Relaxed structures from a DFT study of BP (F-43m) with Si on 1.56% of the P sites (6.7×10²⁰ cm⁻³); periodic array of neutral dopants, at the undoped r2SCAN lattice

They can include metastable forms, forms that only their symmetry keeps from distorting, and reference structures, such as a clean host or a free molecule. Many lattices were held, and may come from another functional.

A doped cell (64 B, 63 P and 1 Si atoms), relaxed in r2SCAN on the undoped crystal's lattice:
128
Lattice="0 9.0723 9.0723 9.0723 0 9.0723 9.0723 9.0723 0" pbc="T T T"
B 4.537 4.535 0.001
B 9.071 9.074 0.004
P 1.133 1.144 1.135
P 3.4 3.402 1.135
P 5.671 5.672 1.135
P 7.928 7.939 1.135
B 4.536 2.267 2.269
B 2.272 4.54 2.273
B 6.805 4.537 2.269
B 4.533 6.801 2.273
B 9.071 6.808 2.269
B 11.336 9.074 2.269
P 3.399 1.134 3.402
P 1.133 3.401 3.392
P 5.67 3.403 3.402
P 3.402 5.67 3.401
P 7.938 5.673 3.402
P 5.671 7.939 3.392
P 10.206 7.939 3.412
Si 7.938 10.206 3.402
B 4.536 0.001 4.536
B 6.804 2.268 4.536
B 4.535 4.537 4.537
B 9.072 4.537 4.536
B 2.269 6.803 4.537
B 6.805 6.808 4.535
B 4.54 9.074 4.535
B 11.336 11.339 4.535
B 9.071 13.604 4.535
B 9.098 9.047 4.562
P 5.67 1.134 5.671
P 3.4 3.401 5.669
P 7.938 3.403 5.671
P 1.133 5.668 5.669
P 5.672 5.672 5.669
P 10.206 5.672 5.67
P 3.404 7.94 5.669
P 7.948 7.939 5.669
P 12.473 7.939 5.67
P 5.671 10.216 5.669
P 10.206 10.196 5.669
P 7.928 12.474 5.669
B 6.805 0.001 6.805
B 4.535 2.269 6.805
B 9.072 2.267 6.805
B 2.268 4.536 6.804
B 6.804 4.537 6.805
B 11.34 4.535 6.803
B 0.001 6.803 6.805
B 4.537 6.805 6.804
B 9.067 6.801 6.808
B 13.609 6.805 6.803
B 2.269 9.072 6.805
B 6.805 9.074 6.8
B 11.344 9.077 6.808
B 4.533 11.336 6.808
B 9.071 11.339 6.8
B 6.809 13.612 6.808
P 7.938 1.134 7.941
P 5.672 3.401 7.94
P 10.206 3.402 7.94
P 3.402 5.67 7.938
P 7.939 5.67 7.938
P 12.474 5.67 7.938
P 1.133 7.94 7.94
P 5.672 7.94 7.936
P 10.206 7.939 7.937
P 14.743 7.939 7.94
P 3.402 10.207 7.938
P 7.938 10.206 7.935
P 12.474 10.205 7.938
P 5.671 12.474 7.937
P 10.205 12.473 7.936
P 7.937 14.743 7.938
B 4.537 4.536 9.073
B 9.067 4.54 9.069
B 2.268 6.805 9.073
B 6.804 6.803 9.071
B 11.34 6.805 9.073
B 4.535 9.072 9.071
B 9.072 9.073 9.072
B 13.605 9.077 9.069
B 2.272 11.336 9.069
B 6.805 11.34 9.072
B 11.341 11.341 9.071
B 15.878 11.339 9.077
B 9.073 13.609 9.071
B 6.809 15.873 9.069
P 7.948 3.401 10.207
P 5.672 5.668 10.208
P 10.206 5.668 10.207
P 3.4 7.94 10.208
P 7.938 7.938 10.206
P 12.476 7.939 10.207
P 5.67 10.206 10.206
P 10.207 10.206 10.206
P 14.743 10.196 10.207
P 7.938 12.475 10.206
P 12.476 12.473 10.208
P 10.205 14.744 10.208
B 9.098 2.294 11.315
B 4.535 6.803 11.34
B 9.072 6.804 11.341
B 15.851 9.047 11.315
B 6.804 9.072 11.34
B 11.341 9.073 11.341
B 9.073 11.341 11.34
B 13.613 11.339 11.342
B 11.341 13.609 11.34
B 15.878 13.604 11.342
P 7.938 5.667 12.474
P 5.67 7.938 12.475
P 10.207 7.938 12.474
P 7.938 10.206 12.474
P 12.478 10.206 12.474
P 10.207 12.475 12.475
P 14.743 12.474 12.485
P 12.474 14.743 12.475
B 6.805 6.804 13.608
B 9.073 9.072 13.609
B 11.341 11.34 13.608
B 15.851 11.366 13.634
B 13.605 13.612 13.604
B 11.344 15.873 13.604
P 7.938 7.938 14.743
P 10.207 10.206 14.743
P 12.476 12.474 14.742
P 14.743 14.741 14.742
